{"compound": "GeSb2Se4", "system": "ultrathin sheet, -2% in-plane uniaxial strain perpendicular to the shortest lattice vector", "method": "HSEsol", "calculated smallest direct gap [eV]": 0.622}
{"compound": "6H-ZnSe", "space_group": "P63mc", "system": "started as P63mc", "lab value": "ZnSe (F-43m): band gap 2.82 eV", "method": "HSE06@PBE", "calculated smallest direct gap [eV]": 2.394}
{"compound": "ordered ZnGe0.5Si0.5N2", "space_group": "Pc, no. 7", "method": "HSE06@PBE", "calculated smallest direct gap [eV]": 4.006}
{"compound": "SnSb2Te4", "system": "ultrathin sheet, both in-plane lattice constants changed by +3%", "method": "revPBE+D3", "calculated smallest direct gap [eV]": 0.806}
{"compound": "TaO2Cl", "space_group": "P42/mmc", "system": "at 4.5 GPa", "method": "HSE06@PBE", "calculated smallest direct gap [eV]": 2.316}
{"compound": "cinnabar-type mercury telluride", "lab value": "HgTe (F-43m): band gap 0.0 eV (300 K)", "method": "HSE06", "calculated smallest direct gap [eV]": 1.052}
{"compound": "ordered In0.5Al0.5P0.5As0.5", "space_group": "R3m, no. 160", "method": "PBEsol", "calculated smallest direct gap [eV]": 0.746}
{"compound": "cubic lead hafnate", "space_group": "Pm-3m, no. 221", "system": "initialized in Pm-3m symmetry", "lab value": "PbHfO3 (perovskite, Pbam): band gap 3.4 eV (optical measurement)", "method": "PBEsol", "calculated smallest direct gap [eV]": 2.395}
{"compound": "Sr2HfGeO6", "space_group": "Fm-3m", "system": "on the lattice of Sr2HfSnO6", "method": "B3LYP", "calculated smallest direct gap [eV]": 5.329}
{"compound": "ordered Hf0.5Zr0.5GeO4", "space_group": "C2/m, no. 12", "system": "lattice parameters set to HfZrTi2O8 values", "method": "PBEsol", "calculated smallest direct gap [eV]": 1.429}
{"compound": "2H-silicon carbide", "system": "wurtzite starting geometry", "lab value": "SiC (3C, F-43m): smallest direct gap 6.0 eV (298 K)", "method": "GFN1-xTB (tight binding)", "calculated smallest direct gap [eV]": 4.221}
{"compound": "Ga6P4SbAs", "space_group": "Pm, no. 6", "system": "(001) in-plane biaxial strain of -3.6%, no out-of-plane cell relaxation", "method": "HSE06@PBE", "calculated smallest direct gap [eV]": 0.939}
{"compound": "YScAl2O6 (yttrium scandium aluminum oxide)", "space_group": "P-3m1, no. 164", "method": "revTPSS", "calculated smallest direct gap [eV]": 4.103}
{"compound": "ScGe2SbTe5", "space_group": "P3m1, no. 156", "system": "-1.5% (0001) biaxial strain", "method": "LDA", "calculated smallest direct gap [eV]": 0.459}
{"compound": "carbon", "space_group": "R-3, no. 148", "lab value": "C (diamond, Fd-3m): smallest direct gap 7.3 eV", "method": "PBEsol", "calculated smallest direct gap [eV]": 4.712}
{"compound": "Cs2PbO3 (cesium lead oxide)", "space_group": "Cmc21, no. 36", "method": "AM05", "calculated smallest direct gap [eV]": 1.403}
{"compound": "ScTaCl8 (scandium tantalum chloride)", "space_group": "P2, no. 3", "method": "r2SCANh", "calculated smallest direct gap [eV]": 3.118}
{"compound": "ordered CdS0.5Te0.5", "space_group": "P-4m2, no. 115", "method": "r2SCAN", "calculated smallest direct gap [eV]": 0.920}
{"compound": "Cd2Zn6S6TeSe", "space_group": "Pm", "system": "+2% biaxial strain in the (100) plane", "method": "LDA", "calculated smallest direct gap [eV]": 0.416}
{"compound": "cubic STO", "lab value": "smallest direct gap 3.75 eV (cubic perovskite)", "method": "GW (G₀W₀@PBEsol)", "calculated smallest direct gap [eV]": 3.793}
{"compound": "Ga2AlAs2Sb", "space_group": "P3m1, no. 156", "system": "+1.5% strain along the [11-20] axis, no transverse cell relaxation", "method": "PBE0+D3(BJ)-ATM", "calculated smallest direct gap [eV]": 1.162}
{"compound": "ordered Sc0.5Al0.5N", "space_group": "R-3m, no. 166", "system": "+1% uniaxial strain parallel to [11-20]", "method": "HSE06", "calculated smallest direct gap [eV]": 3.881}
{"compound": "Sn3S2Se4", "space_group": "P-3m1, no. 164", "system": "P-3m1 configuration, 17% heteroatomic pairs", "method": "HSE06", "calculated smallest direct gap [eV]": 1.756}
{"compound": "ZrSnS4", "space_group": "P-3m1", "method": "GW (G₀W₀@PBE)", "calculated smallest direct gap [eV]": 2.378}